Computed values

Compound & Space group & Theory & Result & lab value \\
\hline
Zr$_5$Pb$_3$ & P6$_3$/mcm & r2SCAN0 & volume 23.2 Å³ per atom & volume = 23.04 Å³/atom (diffraction) \\
orthoferrite YbFeO3 & Pnma & BLYP & m$_{spin}$(Yb) 0.53 μB; m$_{spin}$(Fe) 2.62 μB & - \\
lithium metagermanate (Li$_2$GeO$_3$) & Cmc2$_1$ & DFT-LDA & volume 10.1 Å³ per atom & volume = 10.66 Å³/atom (diffraction) \\
alpha-trilithium borate & - & r2SCAN+D3 & calculated band-gap energy 6.28 eV & - \\